First-principles data

DFT (r2SCAN) predicts that SnSi7Ge2 (space group Cm) has a hole mass (harmonic mean over directions) of 0.197 m_e, a highest zone-centre vibration of the computed cell of 492.1 cm⁻¹ and an energy of mixing from SnGe9 and SnSi9 in the Imm2 structure of 9.053 meV/atom.

LAK gives rhombohedral HgO (space group No. 160) a calculated band gap of 0.00 eV. When HgO (Pnma) is measured, the band gap is 1.9 eV (powder).

DFT (PBEsol) predicts that D022 Ni<sub>3</sub>Mo has a resistivity times mean free path, ρλ (mean over directions) of 8.607 10⁻¹⁶ Ω m², a resistivity times mean free path, ρλ (in the basal plane) of 6.470 10⁻¹⁶ Ω m², a resistivity times mean free path, ρλ (along c) of 25.37 10⁻¹⁶ Ω m², a Poisson's ratio (Hill average) of 0.319, a longitudinal speed of sound in a polycrystal of 6.394 km/s and a transverse speed of sound in a polycrystal of 3.300 km/s.

PET-OMAD-S (machine-learned potential) gives cubic RuLuNaH<sub>6</sub> (space group No. 216) (remark: without LO-TO splitting) a highest zone-center phonon of 1861 cm⁻¹.

PET-OMat-S (machine-learned potential) predicts that tetragonal AgPd<sub>5</sub>S (space group No. 123) (remark: without LO-TO splitting) has a highest zone-center phonon of 251 cm⁻¹.

HSE03 gives monoclinic SnCaCu<sub>2</sub>Se<sub>3</sub>S (space group No. 8) a volume of 25.2 Å³ per atom.

DFT (PBEsol) predicts that BaMg2O3 (space group Immm) (at 12 GPa) has a calculated band gap of 3.06 eV.

DFT (PBEsol) predicts that hexagonal ZrAlSiN (space group No. 186) (same cell size and shape as AlTiSiN) has a resistivity from phonons at 300 K (in the basal plane) of 34.57 μΩ cm, a resistivity from phonons at 300 K (along c) of 89.21 μΩ cm, an electron-phonon coupling constant λ of 0.875 and an electrons' mean free path at 300 K of 2.745 nm.

hybrid DFT (HSE06) predicts that rhombohedral Ga<sub>4</sub>PBiSb<sub>2</sub> (space group No. 160) has a calculated band gap of 0.00 eV.

DFT (PBEsol) predicts that LaZnPO (space group R-3m) (remark: doubtful) has a static dielectric constant of 20.1.

mBEEF gives Ta2HfB6 (space group P6/mmm) a density of states within about 0.2 eV of the Fermi level of 0.248 states/eV per atom.

Stillinger-Weber (force field) predicts that trigonal Zn<sub>2</sub>CdSeTe<sub>2</sub> (space group No. 156) has an elastic constant C44 of 23.82 GPa, a Poisson's ratio (Hill average) of 0.314, a longitudinal speed of sound in a polycrystal of 3.903 km/s, a transverse speed of sound in a polycrystal of 2.033 km/s and an elastic Debye temperature of 222.9 K.

hybrid DFT (HSE06) gives cubic InAl<sub>3</sub>Se<sub>4</sub> (space group No. 221) (uniaxial strain ε = -0.8% along [110]) a calculated band gap of 0.00 eV.

DFT (r2SCAN) predicts that cristobalite-type BAsO4 (space group I-4) (-1.2% biaxial strain in the (110) plane) has a lowest optical phonon at the zone centre (negative if imaginary) of 215.3 cm⁻¹, a mean lattice thermal conductivity at 300 K of 41.31 W/(m K), a lattice thermal conductivity across the c axis at 300 K of 42.86 W/(m K), a lattice thermal conductivity along the c axis at 300 K of 38.20 W/(m K) and a mean lattice thermal conductivity at 300 K with a single isotope of each element of 41.42 W/(m K).

hybrid DFT (HSE06) gives SrMgZn2Ge2 (space group P-3m1) (remark: without LO-TO splitting) a highest zone-center phonon of 226 cm⁻¹.

DFT (PBEsol) gives F6 W1 Yb1 (space group Fm-3m) a lowest optical phonon at the zone centre (negative if imaginary) of 42.07 cm⁻¹.

SevenNet-0 (machine-learned potential) predicts that orthorhombic PtCs<sub>2</sub>I<sub>2</sub>Br<sub>2</sub> (space group No. 25) (remark: without LO-TO splitting) has a highest zone-center phonon of 195 cm⁻¹.

hybrid DFT (HSE06) predicts that tetragonal AlInCu<sub>2</sub>S<sub>4</sub> (space group No. 121) (uniaxial strain ε = -1.5% along [001]) (remark: without LO-TO splitting) has a highest zone-center phonon of 453 cm⁻¹.

hybrid DFT (HSE06) predicts that tetragonal ZnRhIrTa (space group No. 119) (uniaxial strain ε = -0.75% along [001]) has a density of states within about 0.2 eV of the Fermi level of 0.219 states/eV per atom, a mean Fermi velocity of 8.631 10⁵ m/s, an energy relative to the unstrained cell of 0.469 meV/atom and a uniaxial stress, positive in tension of -1.414 GPa.

DFT (r2SCAN) gives orthorhombic CdSrBaF<sub>6</sub> (space group No. 44) a formation energy of -3.59 eV per atom.

TM gives rhombohedral Zn<sub>3</sub>Ba<sub>3</sub>SbAs<sub>2</sub>H<sub>3</sub> (space group No. 146) (remark: doubtful: the cell isn't fully relaxed) a volume of 20.8 Å³ per atom.

vdW-DF3-opt2 gives trigonal Nb<sub>3</sub>C<sub>2</sub> (space group No. 164) a density of states within about 0.2 eV of the Fermi level of 0.573 states/eV per atom.

MACE-MPA-0 (machine-learned potential) predicts that tetragonal Cs<sub>4</sub>Sr<sub>4</sub>AsPBi<sub>2</sub> (space group No. 107) has a shear modulus (Hill average) of 7.99 GPa, a Young's modulus (Hill average) of 20.66 GPa, a highest zone-centre vibration of the computed cell of 174.7 cm⁻¹, a Poisson's ratio (Hill average) of 0.292, a longitudinal speed of sound in a polycrystal of 2.502 km/s and a transverse speed of sound in a polycrystal of 1.356 km/s.

PET-OMat-S (machine-learned potential) predicts that YIr2B2C (space group I4/mmm) has a volume of 12.7 Å³ per atom.

GFN1-xTB (tight binding) predicts that trigonal Ga<sub>5</sub>InAs<sub>6</sub> (space group No. 156) (remark: without LO-TO splitting) has a highest zone-center phonon of 257 cm⁻¹.

hybrid DFT (HSE06) gives Cs2AgAuTe2 (space group P-6m2) (-0.5% uniaxial strain along [0001]) a calculated band gap of 0.29 eV.

DFT-LDA predicts that monoclinic LiRbO<sub>6</sub> (space group No. 12) (remark: doubtful: it includes the strain energy of another functional's geometry) has a formation energy of -0.83 eV per atom.

DFT (r2SCAN) gives cubic Ga<sub>2</sub>CdO<sub>4</sub> (space group No. 227) (same cell size and shape as CdIn<sub>2</sub>O<sub>4</sub>) a lowest optical phonon at the zone centre (negative if imaginary) of 72.17 cm⁻¹, a mean electronic relative permittivity of 4.942, a long-wavelength refractive index (mean over directions) of 2.223 and a birefringence (extraordinary less ordinary index) of 0.000.

DFT (r2SCAN) predicts that tetragonal La<sub>2</sub>AsO<sub>2</sub> (space group No. 139) (remark: without LO-TO splitting) has a highest zone-center phonon of 458 cm⁻¹.

DFT (PBEsol) predicts that cubic LaMg<sub>2</sub>Ca (space group No. 225) has a phonon-limited resistivity at 300 K of 40.0 μΩ cm.

PET-OMAD-S+D3(BJ) (machine-learned potential) gives Sc2InAlN4 (space group P4mm) a lowest optical phonon at the zone centre (negative if imaginary) of -43.85 cm⁻¹.

MGGAC predicts that Sb4S4I3Cl (space group Cm) has a calculated band gap of 1.51 eV.